Formula; Space group; measured; Functional; Remark; Result
InSmBa₂Te₅; Cmc2₁; volume 35.76 Å³/atom (153 K, diffraction); r²SCAN0; -; volume 37.4 Å³ per atom
TiOCl; Pmmn; band gap 2.0 eV (orthorhombic FeOCl type, optical spectroscopy); SCAN; -; computed band gap 0.47 eV
A15 SnV₃; -; a = 4.958 Å (diffraction); PBE+D3; -; lattice constant a 4.894 Å
columbite cobalt niobate; -; -; r²SCAN+rVV10; -; computed least direct gap 1.43 eV
Ag₅IO₆ (silver orthoperiodate); R-3c; band gap 1.4 eV (optical); HSE06+D3; -; computed least direct gap 1.24 eV
Ni3S4; Fd-3m; volume 16.05 Å³/atom (diffraction); BEEF-vdW; -; volume 15.5 Å³ per atom
Os₂Si₃ (osmium sesquisilicide); Pbcn; volume 13.74 Å³/atom (diffraction); PET-MAD (a learned potential that was trained on r²SCAN), at its own relaxed structure and not DFT's; -; volume 14.1 Å³ per atom
Fe2TiO4; Imma; -; PBEsol; -; "isotropic shear modulus 44.3 GPa; isotropic Young's modulus 123 GPa; isotropic Poisson's ratio 0.384"
normal spinel magnesium aluminate; -; shear modulus 108.2 GPa (300 K), Young's modulus 238 GPa (ceramic), Poisson's ratio 0.27 (294 K, impulse excitation of vibration), C11 279 GPa (cubic, single crystal), C12 153.72 GPa (spinel, single crystal, 298 K); BLYP; -; "isotropic shear modulus 99.7 GPa; isotropic Young's modulus 251 GPa; isotropic Poisson's ratio 0.261; elastic constant C11 252 GPa; elastic constant C12 137 GPa; elastic constant C13 137 GPa"
TiCu₃LiS₄; P-43m; band gap 2.23 eV (powder, diffuse reflectance); r²SCAN+D4; -; computed band gap 1.73 eV
Ti2InC; P63/mmc; -; r²SCAN+D3; -; formation energy -0.81 eV per atom
RbFeMo₂O₈ (rubidium iron molybdate); P-3m1; -; r²SCAN0; -; computed least direct gap 5.33 eV
CsLiSO₄ (cesium lithium sulfate); Pnma; -; B3LYP; -; formation energy -2.00 eV per atom
HgCr2S4; Fd-3m; ordered moment 2.71 μB (for Cr, 4.2 K); optB86b-vdW; -; spin moment of Cr 2.70 μB
zircon-type LuVO4; I41/amd; highest zone-centre phonon 899 cm⁻¹ (Raman); r2SCAN; without LO-TO splitting; highest zone-center phonon 922 cm⁻¹
Ca2AlTaO6; P21/c; -; r²SCANh; -; formation energy -3.38 eV per atom